Calculated properties

| crystal | space group | case | method | remark | result | measured |
|---|---|---|---|---|---|---|
| MgAuCu2 | P4/mmm | neutral N interstitial, 32-atom cell | r2SCAN-L | - | N(E) within ~0.4 eV of EF 0.317 states/eV per atom | - |
| (010) CsSnFBr₂ surface | P2₁/m, #11 | thickness t = 10.9 Å | HSE | - | computed bandgap 3.14 eV | - |
| CrB-type ScSi | - | substitutional gold impurity at the scandium site (Au_Sc), 1/14 substitution | r²SCAN | - | N(E) within ~0.4 eV of EF 0.475 states/eV per atom | - |
| KNaGdTaO₅ | P4/nmm, #129 | substitutional chlorine impurity at the oxygen site (Cl_O) (6-fold site), 1/20 substitution | r²SCAN | - | total spin moment ms of the cell 29 μ_B; highest spin moment of any atom 6.755 μ_B | - |
| (001) ScHfNi surface | Pnma, #62 | thickness t = 3.8 Å | mBEEF | - | vacuum work function 2.88 eV | - |
| CdZn3Se2Te2 | R3m | (11-20) surface, 10.5 Å film | r2SCAN+D4 | - | electron affinity (EA) 3.69 eV | - |
| (11-20) Ti₃TaIn₂C₂ surface | P3m1, #156 | thickness t = 6.2 Å | GGA-PBEsol | - | N(E) within ~0.2 eV of EF 0.704 states/eV per atom | - |
| wolframite-type GaNbO₄ | - | - | SevenNet-l3i5 (machine-learned potential) | - | volume per atom 11.1 A^3/atom | GaNbO4 (C2): volume = 12.59 Å³/atom (diffraction) |
| Mg2Pd4AuBi | R-3m | (11-20) surface, 6.8 Å film | HSE12s | - | vacuum work function 4.50 eV | - |
| Na₂CaZn₂O₄ | C2/m, #12 | - | HSE | - | computed largest Eg near the Fermi energy 3.421 eV; computed ε(lowest unoccupied) − ε(highest occupied) 3.421 eV | - |
| TiMoSiC₃ | P3m1, #156 | substitutional boron impurity at the carbon site (B_C) (site 1 of 6), 1/18 substitution | GGA-PBEsol | - | N(E) within ~0.4 eV of EF 0.288 states/eV per atom | - |
| Sc₂Ti₂BiSb | I4mm, #107 | neutral antimony vacancy defect (Vac_Sb), 30-atom simulation cell, with respect to the elemental phases | MACE-MPA-0 (machine-learned potential) | - | E_form 3.66 eV | - |
| Ti2Pt9In | P4/mmm | neutral Pt vacancy (site 3 of 4), 24-atom cell, from the pure elements | HSE | doubtful: it includes the strain energy of another functional's geometry | E_form 2.45 eV | - |
| Cs₂SrZn₂S₄ | C2/m, #12 | - | HSE | - | cell length a 16.02 Å; length of lattice vector b 4.139 Å; c lattice constant 8.237 Å; density ρ 3.964 g/cc; average distance from each atom to its closest neighbor 2.661 Å; conventional unit cell angle β 110.0 ° | - |
| Al | P31m | neutral Al vacancy (site 3 of 4), 54-atom cell, from the pure elements | r²SCAN | - | E_form 0.69 eV | - |
| TeO₃ | C2/m, #12 | isolated sheet, 1L nanosheet | HSE06+D3 | - | IP 10.55 eV | - |